Computed values

| formula | space group | system | functional | remark | result | observed |
|---|---|---|---|---|---|---|
| Mo$_2$SSe$_2$Te | Pm | - | r2SCAN+D3(BJ) | - | cell volume per atom 21.1 Å³ per atom | - |
| Pd$_3$Pt$_5$In$_4$ | P-1 | - | HSEsol | - | calculated energy gap 0.00 eV | - |
| HfRhNiCu | Pmmm | - | DFT-HSE06 | - | near-Fermi-level density of states (DOS, window half-width ≈ 0.2 eV) 0.230 states/eV per atom; average Fermi velocity 3.457 10⁵ m/s | - |
| Sn$_2$NbS$_3$Se$_3$ | P3m1 | at 2 GPa | HSE06+D3(BJ) | - | near-Fermi-level density of states (DOS, window half-width ≈ 0.2 eV) 0.212 states/eV per atom | - |
| NaH$_2$N | P-42$_1$m | -1.5% isotropic strain within the (001) plane | rVV10 | - | calculated direct band gap 2.380 eV | - |
| Cu3N | Pm-3m | - | DFT-PBEsol | without LO-TO splitting | top zone-centre optical mode 674 cm⁻¹ | Cu3N (cubic anti-ReO3, Pm-3m): highest zone-centre phonon = 629.1 cm⁻¹ (film, FTIR reflectivity and transmissivity) |
| SrGaAlS$_4$ | P4/nbm | - | r2SCAN0 | - | calculated energy gap 4.82 eV | - |
| W | P6/mmm | - | DFT-r2SCAN | - | ρ 18.75 g/cm^3; mean nearest-neighbour distance 2.584 angstrom; a 4.672 angstrom; lattice constant c 2.584 angstrom; mean distance between the W site and its first-shell neighbors 2.874 angstrom | W (bcc, Im-3m): density = 19.27 g/cm³ |
| BaAgIn$_6$ | P4/mmm | - | DFT-HSE06 | without LO-TO splitting | top zone-centre optical mode 172 cm⁻¹ | - |
| Mg$_2$InN | R-3m | - | HSE03 | - | cell volume per atom 17.1 Å³ per atom | - |
| Nb$_3$Mo$_3$RuRh | Pmm2 | - | DFT-PBEsol | - | cell volume per atom 15.8 Å³ per atom | - |
| LiCaAs | P6$_3$/mmc | in the LiSrAs lattice | QSGW | - | calculated energy gap 2.24 eV | - |
| Hf$_3$ZrTi$_2$Au$_3$Cu$_3$ | Cmm2 | - | DFT-r2SCAN | - | a 4.714 angstrom; lattice parameter b 14.15 angstrom; lattice constant c 6.216 angstrom; ρ 12.04 g/cm^3; mean nearest-neighbour distance 2.738 angstrom; shortest center-to-vertex distance in the Hf coordination polyhedron 2.744 angstrom | - |
| Cu$_2$AgZn | P4/mmm | - | r2SCAN+D3(BJ)-ATM | - | ΔE$_f$ 0.01 eV atom⁻¹ | - |
| Ti$_2$TaMo$_3$ | P2/m | - | DFT-r2SCAN | - | near-Fermi-level density of states (DOS, window half-width ≈ 0.2 eV) 1.109 states/eV per atom; polarization-averaged intraband plasma energy 6.125 eV; (ρλ)_avg over directions 6.656 10⁻¹⁶ Ω m² | - |
| Hf$_3$Nb$_5$Ru$_4$ | I4/mmm | uniaxial [001] strain of -1% | SevenNet-l3i5 (machine-learned potential) | - | cell volume per atom 17.7 Å³ per atom | - |
| NbMoN$_2$ | Pmc2$_1$ | - | SevenNet-0 (machine-learned potential) | - | isotropic shear modulus μ (Hill approximation) 113.9 GPa; Young's modulus (Voigt–Reuss–Hill average) 301.6 GPa; Poisson's ratio from the Hill-averaged bulk and shear moduli 0.324; longitudinal acoustic velocity (polycrystalline average) 7.214 km s⁻¹; transverse acoustic velocity v$_T$ in polycrystalline form 3.680 km s⁻¹; elastic-constant Debye temperature T$_D$ 557.0 K | - |
| Cd$_2$Y | Fd-3m | - | DFT-r2SCAN | - | ρ 7.272 g/cm^3; mean nearest-neighbour distance 3.106 angstrom; a 8.306 angstrom; ⟨d$_{NN}$⟩ (Cd site, 6-fold coordination) 2.937 angstrom | - |
| TaNbGe | I4mm | - | PET-OMat-S (machine-learned potential) | without LO-TO splitting | top zone-centre optical mode 203 cm⁻¹ | - |
| Cs$_2$Mg$_2$Si$_2$O$_7$ | P-31m | - | B1WC | - | cell volume per atom 12.6 Å³ per atom | - |
| Sn$_2$PbSiO$_8$ | C2/m | - | PET-OMAD-S (machine-learned potential) | without LO-TO splitting | top zone-centre optical mode 751 cm⁻¹ | - |
| NaIrS$_2$ | P-3m1 | - | DFT-r2SCAN | without LO-TO splitting | top zone-centre optical mode 346 cm⁻¹ | - |
| InAl2P3 | Imm2 | -1.2% biaxial strain in the (001) plane | DFT-PBEsol | - | E(ε) − E(0) 2.342 meV/atom; ⟨σ$_∥$⟩ (tension positive) -1.413 GPa | - |
| In$_4$As$_3$P | Cm | - | SCAN | - | calculated energy gap 0.15 eV | - |
| SrPdH2 | R-3m | - | PET-OMat-S (machine-learned potential) | - | isotropic shear modulus μ (Hill approximation) 11.20 GPa; Young's modulus (Voigt–Reuss–Hill average) 30.37 GPa; stiffness matrix element C11 58.36 GPa; stiffness matrix element C12 25.23 GPa; stiffness matrix element C13 23.97 GPa; stiffness matrix element C33 52.32 GPa | - |
| Sr$_2$Tl$_3$GaP$_4$ | Cm | - | DFT-PBEsol | doubtful: it relaxed to a cell whose proportions differ from the given one's by over 8% | cell volume per atom 25.7 Å³ per atom | - |
| YTiAl | P4/nmm | in the YHfAl lattice | r2SCAN+SOC | - | near-Fermi-level density of states (DOS, window half-width ≈ 0.2 eV) 1.178 states/eV per atom | - |
| CoPdNi$_4$ | P3m1 | uniaxial [11-20] strain of -1.2% | DFT-PBEsol | - | lowest zone-center optical phonon frequency (negative if imaginary) 66.32 cm⁻¹ | - |
| Ag2ZnO2 | Ibam | - | DFT-r2SCAN | - | lowest zone-center optical phonon frequency (negative if imaginary) 53.30 cm⁻¹ | - |
| BaSnS$_3$ | R-3c | - | DFT-PBEsol | - | stiffness matrix element C33 83.64 GPa; stiffness matrix element C44 9.03 GPa; Poisson's ratio from the Hill-averaged bulk and shear moduli 0.408; longitudinal acoustic velocity (polycrystalline average) 4.091 km s⁻¹; transverse acoustic velocity v$_T$ in polycrystalline form 1.610 km s⁻¹; elastic-constant Debye temperature T$_D$ 186.3 K | - |
| BaV2O6 | C222 | - | HISS | - | cell volume per atom 15.7 Å³ per atom | - |
| beta-silicon nitride | - | +2% axial strain along [0001] at fixed cross-section | DFT-PBEsol | - | E(ε) − E(0) 6.695 meV/atom; σ (uniaxial, tension positive) 10.06 GPa | - |